Ba3InSb2O9 (P-3m1); DFT-r2SCAN; absorption cross section per unit volume of a small sphere in water from 400 to 700 nm: 5.7 μm²/μm³; absorption cross section per unit volume of a small sphere in water from 700 to 1350 nm: 24 μm²/μm³
Zr$_{6}$NbAu$_{5}$ intermetallic (#65); DFT-r2SCAN; ρ × λ (worst axis): 15.7 ×10⁻¹⁶ Ω m²
Pt$_{3}$Ga intermetallic (#140); DFT-r2SCAN; cell volume per atom: 15.0 Å³/atom [observed: Pt3Ga (P4/mbm): volume = 14.76 Å³/atom (diffraction)]
copper mercury fluoride (Cu$_{2}$HgF$_{8}$) (#124); DFT-r2SCAN; theoretical band-gap energy: 1.41 eV